1. Mo in Im-3m: GGA-PBEsol mean atomic volume 15.3 Å³/atom; vs measured: volume = 15.58 Å³/atom (diffraction)
2. Ga4Te2SeS, two-dimensional crystal: LDA (remark: doubtful: it includes the strain energy of another functional's geometry) ΔH_f -0.39 eV/atom
3. rhombohedral FeF3: r²SCAN (remark: not the ground state; doubtful) max. atomic spin moment m_s 4.328 μB; vs measured: ordered moment = 4.45 μB (rhombohedral, for Fe, neutron diffraction)
4. ZnBe3S2Te2 in R3m: r²SCAN c13 32.43 GPa, c33 149.9 GPa, c44 39.19 GPa, polycrystalline Poisson's ratio ν (Hill average) 0.241, longitudinal wave speed c_L in a polycrystal 5.451 km/s, speed of sound (shear waves, polycrystal) 3.185 km/s